DFT results

Q: What does SOGGA give for Al3 Y2 Zn1 in Fmmm, orthorhombic?
A: The average DOS within approximately ±0.4 eV of the Fermi level is 0.514 states/eV per atom.

Q: What does GGA-PBEsol give for a (11-20) slab of Co4 Ir1 Ru2 in R3m, rhombohedral (3.9 Å film)?
A: The net magnetic moment μ is 0.94 μB/atom.

Q: What does GGA-PBEsol give for a Br substitutional on Te (site 2 of 2) in Pd3 Rh1 Te6 in R3, rhombohedral (1 in 18)?
A: The average DOS within approximately ±0.4 eV of the Fermi level is 0.525 states/eV per atom.

Q: What does HSE06 give for a (010) slab of H1 O1 S1 Y1 in P2_1/m, monoclinic (3.9 Å film)?
A: The E_vac − E_VBM is 5.73 eV.

Task: estimate the GGA-PBEsol result for a neutral Y interstitial in Y4AsSe3 in Pm-3m (32-atom cell).
Answer: average DOS within approximately ±0.4 eV of the Fermi level 0.453 states/eV per atom

Q: What does HSE06 give for a Sr substitutional on K in I5 K1 Na4 in Immm, orthorhombic (1 in 5)?
A: The theoretical largest spacing between adjacent energy levels near the Fermi level is 4.415 eV and the theoretical occupied-unoccupied gap is 0.000 eV.

Task: estimate the r²SCAN+D3(BJ)-ATM result for Cd1 S4 Zn3 in Cm, monoclinic.
Answer: theoretical largest spacing between adjacent energy levels near the Fermi level 2.327 eV and theoretical occupied-unoccupied gap 2.327 eV
Experimentally, Cd0.25Zn0.75S (alloy, P63mc) has a band gap of 3.2 eV (film, optical absorption).

Q: What does TM give for a neutral vacancy on the Ga sublattice (site 1 of 5) in Ag1 Ga12 Y3 in P4/mmm, tetragonal (32-atom cell, from the pure elements) (remark: doubtful: it includes the strain energy of another functional's geometry)?
A: The ΔE_f is 1.36 eV.